Computed values

Compound; Symmetry; System; observed; Functional; Remark; Result
Sr2Zn4GaSn3; P-4m2; neutral Zn vacancy (site 3 of 3), 30-atom cell; -; HSE06; -; N(E) within ~0.4 eV of EF 0.258 states/eV per atom
monoclinic InAl3P2Sb2; Cm, monoclinic; -; -; r2SCAN; -; "density ρ 3.993 g/cc; average distance from each atom to its closest neighbor 2.465 Å; lattice parameter a 13.90 Å; unit-cell edge length b 4.191 Å; c-axis length 7.264 Å; β (conventional cell) 99.98 degrees"
tetragonal ScNb2Si2 (scandium niobium silicide); P4/mbm, tetragonal; -; -; BEEF-vdW; doubtful: it includes the strain energy of another functional's geometry; ΔHf -0.72 eV per atom
trigonal Cd4HgZnS6 (cadmium mercury zinc sulfide); P3m1, trigonal; neutral S vacancy (site 1 of 6), 36 atoms/cell; -; PBE0; -; "computed largest gap near EF 2.317 eV; computed highest occupied to lowest unoccupied eigenvalue gap 2.317 eV"
rhombohedral Cd3Zn4S3Te4; R3m, rhombohedral; As substitutional on Te (next to 1 Cd and 3 Zn), 1 out of 12; -; PBEsol; doubtful: it relaxed to a cell whose proportions differ from the given one's by over 8%; computed highest occupied to lowest unoccupied eigenvalue gap 0.000 eV
12H-CdI2; P-3m1, trigonal; -; CdI2 (P63mc): smallest direct gap = 3.8 eV (at an unstated temperature, by optical reflectivity, on a single crystal); HSEsol; -; computed minimum direct band gap 3.340 eV
monoclinic MoVSeTe3; C2/m, monoclinic; sheet, 4 monolayers; -; r2SCAN+rVV10; -; N(E) within ~0.2 eV of EF 0.603 states/eV per atom
L10 CoPt; P4/mmm, tetragonal; Zr substitutional on Co, 1 out of 16; -; PET-OMat-S (machine-learned potential); -; substitution energy E_sub -2.18 eV